[r²SCAN-L] orthorhombic In3Ga2P4As (space group Imm2), -1.5% (001) biaxial strain: cell volume per atom = 23.7 Å3/atom
[r²SCAN] rhombohedral BaCa8As6 (space group R-3): cell volume per atom = 30.1 Å3/atom
[PBEsol] Sr2STe (space group P4/mmm): cell volume per atom = 31.6 Å3/atom
[Stillinger-Weber (force field)] 2H-ZnSe, under 4 GPa: cell volume per atom = 21.5 Å3/atom; vs measured: ZnSe (P63mc) at ambient pressure: volume 22.39 Å³/atom (diffraction)
[HSE06] monoclinic Na2CaHfTe4 (space group P2/m): cell volume per atom = 30.6 Å3/atom
[r²SCAN+SOC] trigonal GaAl3AsSb3 (space group P3m1), uniaxial [0001] strain of -1.2%: cell volume per atom = 27.6 Å3/atom
[HSE06] rhombohedral In3AlSb2As2 (space group R3m), +1.2% (0001) biaxial strain: cell volume per atom = 30.7 Å3/atom
[revPBE0+SOC] trigonal BaCaAg2As2 (space group P-3m1), +1% (11-20) biaxial strain: cell volume per atom = 25.9 Å3/atom
[SCAN+rVV10] rhombohedral In3Al2As5 (space group R3m), under 4 GPa: cell volume per atom = 24.5 Å3/atom
[HSE06] hexagonal BaAuIn (space group P-6m2): cell volume per atom = 31.4 Å3/atom
[LDA] cubic RbI (space group F-43m): cell volume per atom = 63.4 Å3/atom; vs measured: RbI (Fm-3m): volume 49.47 Å³/atom (diffraction)
[PBEsol] InAl4N5 (space group Imm2): cell volume per atom = 11.3 Å3/atom
[HSE06] β-Nb2N (space group P-31m): cell volume per atom = 13.2 Å3/atom
[HSE06] rhombohedral SrBi2HfO6 (space group R3), under 3 GPa: cell volume per atom = 15.2 Å3/atom
[LDA] rhombohedral Ge3Si (space group R3m): cell volume per atom = 21.6 Å3/atom
[rSCAN] tetragonal Al4P3As (space group P-4m2), +2% (001) biaxial strain: cell volume per atom = 21.5 Å3/atom